PBE+U predicts that Ba3VRu2O9 [P63/mmc] has an energy of formation of -2.47 eV per atom. r²SCAN gives ordered Ge₁.₅Si₁.₅N₄ [#6] (-0.8% (001) biaxial strain) a longest distance from Ge to its first shell of neighbours of 1.849 Å and a strain normal to the (001) plane of 0.600 %. EAM (force field) gives Zr₂PtCu [#123] a shear modulus (Hill average) of 38.04 GPa, a Young's modulus (Hill average) of 104.1 GPa, an elastic constant C11 of 148.9 GPa, an elastic constant C12 of 112.6 GPa, an elastic constant C13 of 125.7 GPa and an elastic constant C33 of 166.8 GPa. PET-OMat-S (machine-learned potential) gives MnGa₂GeO₆ [#187] a lowest optical phonon at the zone centre (negative if imaginary) of 66.02 cm⁻¹. GGA-PBE predicts that Ga₂PN [#115] has a bulk modulus of 106 GPa. GLLB-SC predicts that monoclinic ZrO₂ (remark: doubtful) has a hole mass (harmonic mean over directions) of 3.968 m_e. GGA-PBEsol gives WMoIr₂Co₄ [#38] (+3.6% shear, axes [001] and [100]) a mean distance to the nearest neighbour of 2.511 Å, a shortest distance from Ir to its first shell of neighbours of 2.529 Å and a longest distance from Ir to its first shell of neighbours of 2.712 Å. PBE+U gives V6Ag3O13 [C2/m] an energy of formation of -1.98 eV per atom. MACE-MPA-0 (machine-learned potential) gives Ba₄PbSn₅O₁₅ [#123] a shear modulus (Hill average) of 81.75 GPa, a Young's modulus (Hill average) of 204.0 GPa, an elastic constant C11 of 244.9 GPa, an elastic constant C12 of 79.71 GPa, an elastic constant C13 of 78.68 GPa and an elastic constant C33 of 248.2 GPa. MACE-MPA-0 (machine-learned potential) gives Pb₆MgSe₇ [#166] an energy of formation of -0.65 eV per atom. GGA-PBE gives MgFeCr₄O₈ [#44] (ε_[100] = +1.5%, uniaxial) a longest distance from Fe to its first shell of neighbours of 1.994 Å and a mean transverse strain of -0.522 %. r²SCAN gives HfO2 [Pca21] (at 7.5 GPa) a lattice constant a of 5.171 Å, a lattice constant b of 4.962 Å, a lattice constant c of 4.980 Å, a density of 10.94 g/cm³, a mean distance to the nearest neighbour of 2.039 Å and a shortest distance from O to its first shell of neighbours of 2.011 Å. Experiment gives HfO2 (phase not stated) at ambient pressure a density of 10.2 g/cm³. PET-MAD-S 1.6 (machine-learned potential) predicts that PdNiGe₂ [#11] (-0.5% (001) biaxial strain) has a volume of 14.7 Å³ per atom. GGA-PBEsol predicts that NbTiAlC [P63mc] has a calculated band gap of 0.00 eV. GGA-PBE predicts that cubic Mg₂Sn (using the Mg₂Pb cell parameters) has a density of states within about 0.2 eV of the Fermi level of 0.090 states/eV per atom. GGA-PBE gives La₃Al [#221] a density of states within about 0.2 eV of the Fermi level of 1.367 states/eV per atom and a mean Fermi velocity of 3.122 10⁵ m/s. MACE-MPA-0 (machine-learned potential) gives Fe₂PtPd [#47] a volume of 14.1 Å³ per atom. GGA-PBE predicts that Cr2SiO4 [Fddd] (-3% uniaxial strain along [001]) has a net moment of 0.00 μB per atom. MACE-MPA-0+D3(BJ) (machine-learned potential) predicts that zinc-blende InSb [#216] has a volume of 34.8 Å³ per atom. In the lab, it shows a volume of 34.12 Å³/atom (diffraction). TPSS predicts that SrFe₂TiO₆ [#146] (remark: doubtful: it includes the strain energy of another functional's geometry) has an energy of formation of -2.15 eV per atom. PET-MAD-S 1.6 (machine-learned potential) predicts that ZrSi4C5 [I-4] has a shear modulus (Hill average) of 101.3 GPa, a Young's modulus (Hill average) of 259.9 GPa, an elastic constant C11 of 308.8 GPa, an elastic constant C12 of 127.8 GPa, an elastic constant C13 of 152.3 GPa and an elastic constant C33 of 312.9 GPa. r²SCAN+rVV10 predicts that MoPF [#187] has a density of states within about 0.2 eV of the Fermi level of 0.851 states/eV per atom. GGA-PBEsol predicts that HfWTi₂O₈ [#6] (+0.5% (001) biaxial strain) has an energy relative to the unstrained cell of 0.405 meV/atom and a mean in-plane stress, positive in tension of 1.388 GPa. GGA-PBE predicts that orthorhombic perovskite BaTiO₃ (+2.4% (100) biaxial strain, out-of-plane dimension fixed) has an energy relative to the unstrained cell of 7.162 meV/atom and a mean in-plane stress, positive in tension of 3.421 GPa. GFN1-xTB (tight binding) gives Ga7P4As3 [R3] (+1% biaxial strain in the (0001) plane, other dimensions held) an energy relative to the unstrained cell of 2.145 meV/atom and a mean in-plane stress, positive in tension of 1.471 GPa. r²SCAN gives Cu₂ZnSnS₃Se [#1] (ε_[010] = +3.6%, uniaxial) a calculated band gap of 0.35 eV. LDA gives RuNiAl2 [P4mm] a density of states within about 0.4 eV of the Fermi level of 0.436 states/eV per atom. r²SCAN predicts that ordered YMg₁.₅Cd₂.₅ [#38] has an energy of formation of -0.12 eV per atom. GGA-PBE predicts that CoCu [#194] (ε_[11̄00] = -0.8%, uniaxial) has a density of states within about 0.2 eV of the Fermi level of 0.982 states/eV per atom, a mean Fermi velocity of 3.226 10⁵ m/s, a spin polarisation near the Fermi level of -64.86 % and a largest spin moment on one atom of 1.569 μB. LDA gives Mg4H7F [Amm2] a mean electron mass of 0.44 electron masses. PW91 predicts that Ni₃HgC [#221] has a calculated band gap of 0.00 eV. GGA-PBE gives ordered ZnS₀.₅Se₀.₅ [#156] an energy of formation of -0.75 eV per atom.